Bi4Al3GaO12 in P-1, triclinic, lattice fixed to that of Y4Al3GaO12; SevenNet-0 (machine-learned potential); frequency of the lowest Γ-point optical mode (negative values denote imaginary frequencies): 60.47 1/cm
PbV2O6 in C2/m; HSEsol; frequency of the lowest Γ-point optical mode (negative values denote imaginary frequencies): 53.48 1/cm
CsK4CuO2Se in P4/mmm, tetragonal, uniaxial strain ε = +1.5% along [001]; PBEsol; frequency of the lowest Γ-point optical mode (negative values denote imaginary frequencies): 50.37 1/cm
Ga5P4As in Imm2; PBEsol; mean atomic volume: 20.6 Å³ per atom
YZn2Ge in P4/mmm, tetragonal; r²SCAN; frequency of the lowest Γ-point optical mode (negative values denote imaginary frequencies): 56.77 1/cm
MgPd5 in Cmmm, orthorhombic, pressure: 3 GPa; r²SCAN; longest Pd bond length in the first coordination shell: 2.784 Å; volumetric change: -1.799 %
HfGeN2O in I4mm, tetragonal; r²SCAN; E_f: -1.35 eV per atom
Zn2Mg2SeTe3 in R3m, rhombohedral, uniaxial strain ε = -2% along [11-20]; GW (G₀W₀@r2SCAN); theoretical Eg^dir: 2.724 eV
Cd3SnS4 in P4/mmm; r²SCAN; theoretical band gap: 0.00 eV
ordered Sn0.25Si0.75 in Cm, monoclinic, -1.5% biaxial strain parallel to (001); GFN1-xTB (tight binding); frequency of the lowest Γ-point optical mode (negative values denote imaginary frequencies): 32.36 1/cm
La2AlSi in Amm2, orthorhombic; PBEsol (remark: without LO-TO splitting); highest-frequency Γ mode without LO–TO splitting: 342 1/cm
HfNiGa in I4mm, tetragonal; PBEsol; direction-averaged ρλ: 8.843 10⁻¹⁶ Ω m²; ab-plane ρ × λ: 7.798 10⁻¹⁶ Ω m²; c-axis resistivity–mean free path product: 12.08 10⁻¹⁶ Ω m²; ν_VRH: 0.334; polycrystalline longitudinal sound velocity: 4.437 km s⁻¹; vt (polycrystal): 2.216 km s⁻¹
In2B2P3Sb in R3m, rhombohedral; PET-MAD-S 1.6 (machine-learned potential); C44: 32.87 GPa; ν_VRH: 0.280; empirical Vickers hardness estimate: 6.413 GPa; polycrystalline longitudinal sound velocity: 5.372 km s⁻¹; vt (polycrystal): 2.968 km s⁻¹; Debye temperature ΘD from the average sound velocity: 362.4 K
Al2PBi in I-42d, tetragonal, uniaxial strain ε = +3% along [001]; PBEsol; E_strained − E_unstrained: 4.130 meV per atom; stress along the uniaxial loading direction (positive for tension): 1.808 GPa
MgScRh4 in F-43m, cubic; r²SCAN; density of states within about 0.2 eV of the Fermi energy: 0.706 states/eV per atom; directionally averaged bare plasma frequency: 4.731 eV; direction-averaged ρλ: 10.96 10⁻¹⁶ Ω m²
Zn4Te3Se in P-43m; PET-MAD-S 1.6 (machine-learned potential); E_f: -0.65 eV per atom
ordered Hf1.5Ti0.5Ge in Fmm2, orthorhombic; PET-OMat-S (machine-learned potential); vt (polycrystal): 2.862 km s⁻¹; Debye temperature ΘD from the average sound velocity: 355.0 K
tetragonal potassium niobate, uniaxial strain ε = -1.5% along [001]; LDA (remark: doubtful); mean atomic volume: 12.3 Å³ per atom; vs experiment: unstrained KNbO3 (P4mm): volume 12.98 Å³/atom (diffraction)
AgGa2SbTe2 in I-4m2, tetragonal, lattice fixed to that of AgGa2AsTe2; PBEsol; frequency of the lowest Γ-point optical mode (negative values denote imaginary frequencies): 20.37 1/cm
NiAuAl2 in P3m1, trigonal; OFR2; density of states within about 0.2 eV of the Fermi energy: 0.426 states/eV per atom; average Fermi velocity: 5.915 10⁵ m/s
Ti3PtB4 in Pmmm, orthorhombic, lattice fixed to that of V3PtB4; vdW-DF-cx; theoretical band gap: 0.00 eV
Sr3CaN2F2 in R-3m, rhombohedral; PET-MAD-S 1.6 (machine-learned potential); E_f: -2.13 eV per atom
Cd5SSe3Te in R3m, rhombohedral, uniaxial strain ε = +1.2% along [11-20]; HSE06; theoretical Eg^dir: 0.769 eV; E_strained − E_unstrained: 0.611 meV per atom; stress along the uniaxial loading direction (positive for tension): 0.554 GPa
LuVS4 in C2/c, monoclinic; r²SCAN; avg. NN distance at the V site (6 neighbors): 2.363 Å